Calculated properties

crystal	symmetry	case	method	remark	result	observed
ordered Ga0.6Al0.4Sb	R3m, rhombohedral	under uniaxial strain of -1.5% in the [11-20] direction	DFT-PBE	-	volume 29.9 Å³/atom	-
GaIn5P6	P3m1, trigonal	-	DFT-PBE	-	density 4.501 g/cm³; mean distance to the nearest neighbour 2.528 Å; lattice constant a 4.153 Å; lattice constant c 20.50 Å; mean distance from the P site to its 4 nearest neighbours 2.550 Å	-
LiCs2SbI6	Fm-3m, cubic	-	DFT-PBEsol	-	calculated band gap 1.65 eV	-
FeCo	Cmmm, orthorhombic	-	MS2	-	magnetic moment 2.24 μB/atom	Fe0.5Co0.5 (Pm-3m): saturation moment per atom 2.42 μB (magnetization)
Nb2Ti5N7	C2/m, monoclinic	-	DFT-r2SCAN	-	volume 9.9 Å³/atom	-
Cu3InO2	Pmma, orthorhombic	-	revPBE	-	density of states within about 0.4 eV of the Fermi level 0.154 states/eV per atom	-
In2PI	R3m, rhombohedral	-	PET-OMAD-S+D3(BJ) (machine-learned potential)	-	lowest optical phonon at the zone centre (negative if imaginary) 24.50 cm⁻¹	-
Si2GeO6	C222, orthorhombic	-	vdW-DF2	doubtful: it includes the strain energy of another functional's geometry	formation energy -2.36 eV/atom	-
NiCoCaP2	I-4m2, tetragonal	-	DFT-PBEsol	-	density 5.330 g/cm³; mean distance to the nearest neighbour 2.381 Å; lattice constant a 3.830 Å; lattice constant c 9.329 Å; mean distance from the P site to its 4 nearest neighbours 2.238 Å	-
orthorhombic zinc tin nitride	Pna21, orthorhombic	-	DFT-PBE	-	volume 13.9 Å³/atom	-
cubic perovskite lead titanate	-	-	LDA (VWN)	-	calculated smallest direct gap 1.554 eV	-
ordered SrHf0.5Ti0.5O3	I4/m, tetragonal	+2.25% biaxial strain parallel to (001)	DFT-PBE	-	strain normal to the (001) plane -1.279 %	-